## CoPdNi in P3m1
PBEsol results
total magnetic moment per atom: 0.92 μ_B/atom

## Co$_4$SnP in P-6m2, under 8 GPa pressure
PBE results
remark: doubtful
total magnetic moment per atom: 0.06 μ_B/atom

## MoReTe4 in P-6m2
revPBE results
total magnetic moment per atom: 0.13 μ_B/atom

## MnMoB₂ in I4̄m2, No. 119
PBEsol results
total magnetic moment per atom: 0.42 μ_B/atom

## Heusler MnNi$_2$Sb
LDA results
total magnetic moment per atom: 0.97 μ_B/atom
experiment: saturation moment per atom = 0.825 μB

## MnTe in P63/mmc, +3.6% biaxial strain in the (0001) plane
PBEsol+SOC results
total magnetic moment per atom: 0.00 μ_B/atom

## MnWSn in P63/mmc, on the lattice of MnFeSn
PBE results
total magnetic moment per atom: 0.66 μ_B/atom

## spinel GeNi$_2$O$_4$
revTPSS results
total magnetic moment per atom: 0.57 μ_B/atom

## TaW₂ReSe₈ in Pmm2, No. 25
PBE+D3(BJ) results
total magnetic moment per atom: 0.02 μ_B/atom

## CrNbO$_4$ in I-4m2, (110)-plane biaxial strain: +1%
LDA+U results
total magnetic moment per atom: 0.50 μ_B/atom

## MnNBr in P-6m2, at the lattice parameters of ReNBr
r2SCAN results
total magnetic moment per atom: 1.20 μ_B/atom

## FeCoNi$_2$ in Pmma, at the lattice parameters of FePtNi$_2$
AM05 results
total magnetic moment per atom: 1.43 μ_B/atom

## Ba₂RuSnO₆ in P4/mmm, No. 123
SCAN results
remark: doubtful: the run may have ended in a false, metastable or unconverged electronic or spin state
total magnetic moment per atom: 0.00 μ_B/atom

## VTiSi in F-43m
PBE results
total magnetic moment per atom: 1.15 μ_B/atom

## Ba2Gd3Al9 in R3m
PBE+U results
total magnetic moment per atom: 1.59 μ_B/atom

## EuHfCu$_7$ in C2/m
PBE+U results
total magnetic moment per atom: 0.80 μ_B/atom

## TaV$_2$MoO$_6$ in R3, +1% [0001] uniaxial strain
r2SCAN results
remark: doubtful
total magnetic moment per atom: 0.30 μ_B/atom

## TaMnB2 in Amm2
optB88-vdW results
total magnetic moment per atom: 0.40 μ_B/atom

## TiTaO$_4$ in P-4m2
PBE results
total magnetic moment per atom: 0.15 μ_B/atom

## Na2LiVO3 in Pnnm
PBE+U results
total magnetic moment per atom: 0.00 μ_B/atom

## LuVAg in Fmm2, on the lattice of LuVCd
PBEsol results
total magnetic moment per atom: 0.00 μ_B/atom

## Hf2WTiO8 in Cmm2, -1.2% uniaxial strain along [001]
optB88-vdW results
total magnetic moment per atom: 0.16 μ_B/atom

## Fe$_2$CoNiB$_4$ in Pm
AM05 results
total magnetic moment per atom: 0.14 μ_B/atom

## Mn$_2$Al$_2$PbGe in P4mm
LDA results
total magnetic moment per atom: 0.51 μ_B/atom

## Bi$_2$FeAlO$_6$ in P4/mmm, under 8 GPa pressure
HSE06 results
remark: doubtful
total magnetic moment per atom: 0.10 μ_B/atom

## MnCoPd$_2$ in Pmmm, +1% [001] uniaxial strain
WC results
total magnetic moment per atom: 1.59 μ_B/atom

## TaVW$_2$S$_8$ in Pmm2
LDA results
total magnetic moment per atom: 0.00 μ_B/atom

## Ca$_3$Fe$_6$NiB$_2$ in R-3m
PBE results
total magnetic moment per atom: 0.99 μ_B/atom

## BaYCr$_2$O$_6$ in P-1
r2SCAN results
total magnetic moment per atom: 0.50 μ_B/atom

## FeCoNi in I4mm, (100)-plane biaxial strain: -1%
PBEsol results
total magnetic moment per atom: 1.62 μ_B/atom
experiment: unstrained Fe0.3333Co0.3333Ni0.3333 (alloy, Fm-3m): saturation moment per atom = 1.7 μB (5 K, SQUID magnetometry)

## Ba$_2$HgFeS$_4$ in P4/mmm, (110)-plane biaxial strain: -0.5%
HSEsol results
total magnetic moment per atom: 0.46 μ_B/atom

## Fe$_8$PtNi$_3$ in P-3m1
PBE results
total magnetic moment per atom: 1.92 μ_B/atom